{"formula": "monoclinic InAlGa2N3As", "sg": "Pm", "xc": "BLYP", "calculated band gap [eV]": 0.00}
{"formula": "rhombohedral BaGa", "sg": "R-3m", "case": "+3% uniaxial deformation along [11-20], cell otherwise fixed", "xc": "HISS", "calculated band gap [eV]": 0.00}
{"formula": "monoclinic ZrTi2S2Se4", "sg": "C2", "xc": "HISS", "calculated band gap [eV]": 0.94}
{"formula": "tetragonal HfVSi", "sg": "P4/nmm", "xc": "PBEsol+SOC", "calculated band gap [eV]": 0.00}
{"formula": "beta-NbNO", "observed": "NbNO (P21/c): band gap 2.1 eV (film)", "xc": "HSE06", "calculated band gap [eV]": 2.78}
{"formula": "trigonal SnSi5", "sg": "P3m1", "case": "(0001)-plane biaxial strain: +1.5%", "xc": "B3PW91", "calculated band gap [eV]": 1.26}
{"formula": "Cu2ZrTe3", "sg": "C2/m", "xc": "HSE06", "calculated band gap [eV]": 0.48}
{"formula": "tetragonal calcium wolframate", "sg": "I41/a", "case": "-2% strain applied along the [001] axis", "xc": "HSE06", "calculated band gap [eV]": 5.82}
{"formula": "trigonal HfZrTiSe6", "sg": "P3m1", "case": "at the lattice parameters of HfZrTiS6", "xc": "HSE06+D3(BJ)", "calculated band gap [eV]": 0.00}
{"formula": "rhombohedral BiZnAsO", "sg": "R-3m", "xc": "mBEEF", "calculated band gap [eV]": 0.32}
{"formula": "hexagonal Cu3Sn", "sg": "P63/mmc", "case": "(11-20)-plane biaxial strain: +3%", "observed": "unstrained Cu3Sn (Cmcm): band gap 0 eV (metallic, no gap)", "xc": "PBEsol", "calculated band gap [eV]": 0.00}
{"formula": "orthorhombic Al6P5As", "sg": "C222", "case": "at 3 gigapascals", "xc": "HSE06", "calculated band gap [eV]": 2.10}